DFT results

formula  space group  case  method  remark  calculated band gap [eV]  experiment
CsCl-type caesium iodide  Pm-3m  (110) slab, film 15.9 angstroms in thickness  rSCAN  -  4.11  bulk CsI (Pm-3m): band gap = 6.2 eV
theta-aluminum(III) oxide  C2/m  (100) slab, film 5.8 angstroms in thickness  HSEsol  -  5.88  bulk Al2O3 (θ, C2/m): band gap = 7.4 eV
W2Mo2Se6TeS  -  atomically thin sheet  PBE  -  1.40  -
WSSe  P-3m1  atomically thin sheet, 3 ML  HSEsol  -  1.39  WSSe (P3m1): optical gap = 1.89 eV (film, 1 layer, 4 K, reflectance contrast and photoluminescence)
In2TeS  Pmn21  (100) slab, film 8.4 angstroms in thickness  HSE06  -  1.40  -
Sn2SeTe  R-3m  -  HSE06  doubtful: the step to a band edge, which was taken from another method's bands, may not hold here  0.00  -
Ge2SnSiO8  P1  -  HSE06@PBE  -  5.22  -
alpha-magnesium dihydride  P42/mnm  (001) slab, film 4.5 angstroms in thickness  PBEsol  -  2.89  -
InGaO3  R-3  (0001) slab, film 14.1 angstroms in thickness  HSE06@PBE  -  3.30  bulk InGaO3 (β-Ga2O3 type, C2/m): band gap = 3.3 eV (approximate)
ZrSeTe  P3m1  atomically thin sheet, 2 ML  BLYP  -  0.00  -
SnGeSiN4  P21/m  (010) slab, film 6.2 angstroms in thickness  PBE  -  0.71  -
thortveitite-type indium digermanate  C2/m  -  optB88-vdW  -  1.72  band gap = 4.43 eV
Ga4TeSe3  P2/m  -  HSEsol  -  1.24  -
niobium(III) nitride  -  thin (11-20)-oriented layer, around 7 angstroms thick, outermost niobium swapped out for vanadium  optB86b-vdW  -  0.00  -
Si4Ge3Sn  P3m1  -  r2SCAN  doubtful: so small a gap may close between the k-points  0.08  -
AlCu  P-6m2  (11-20) surface, 11.0 Å film  PBE  -  0.00  bulk AlCu (body-centered orthorhombic): band gap = 0 eV (metallic, no gap)